Li4Ni3ScO8 (R-3m) by DFT-r2SCAN → volume 8.7 Å³ per atom
ScZr6In (Pmmn) by DFT-r2SCAN → volume 23.1 Å³ per atom
HgFeF6 (P-1) by r2SCAN+U+rVV10 → volume 13.3 Å³ per atom
Li2CdO2 (P-3m1) by r2SCAN+rVV10 → volume 10.0 Å³ per atom
TiCr2H6 (I4/mmm), NSP calculation by DFT-r2SCAN → volume 6.0 Å³ per atom
CrTiO3 (Cc) by r2SCAN+U → volume 10.3 Å³ per atom
K2NaGaAs2 (Ibam) by DFT-r2SCAN → volume 27.3 Å³ per atom; vs observed: volume 27.31 Å³/atom (diffraction)
GeAs2O5 (I-4) by DFT-PBE → volume 25.4 Å³ per atom
Ca5Cu2Cd (I4/mcm) by DFT-r2SCAN → volume 28.7 Å³ per atom
K2Tl8Se5 (C2) by r2SCAN+rVV10 → volume 31.1 Å³ per atom
PH2F3 (P1) by r2SCAN+D4 → volume 11.8 Å³ per atom
YAu2 (Imma) by DFT-r2SCAN → volume 21.7 Å³ per atom
MnSc2O4 (Fd-3m) by DFT-PBE → volume 12.5 Å³ per atom
Sc2InC (P63/mmc) by DFT-r2SCAN → volume 18.6 Å³ per atom
LiMn4O8 (Cm) by r2SCAN+U → volume 10.8 Å³ per atom; vs observed: LiMn4O8 (P213): volume 10.42 Å³/atom (293 K, diffraction)
CsCoO2 (P21) by r2SCAN+U → volume 18.2 Å³ per atom
TiH (P4/nmm) by DFT-r2SCAN → volume 9.9 Å³ per atom
Ni4BeB (P4/nbm) by DFT-r2SCAN → volume 8.9 Å³ per atom
Ba2CdO3 (Cmcm) by r2SCAN+rVV10 → volume 18.4 Å³ per atom
KIF4 (I4/mcm) by PBE0 → volume 19.9 Å³ per atom
V2Zn4O (P-3m1) by DFT-r2SCAN → volume 12.8 Å³ per atom
KOH·2H2O (P4mm) by r2SCAN+rVV10 → volume 8.7 Å³ per atom
Cs3AgF4 (Pm-3m) by DFT-r2SCAN → volume 24.3 Å³ per atom
Rb5AgSe3 (Cmc21) by DFT-r2SCAN → volume 43.5 Å³ per atom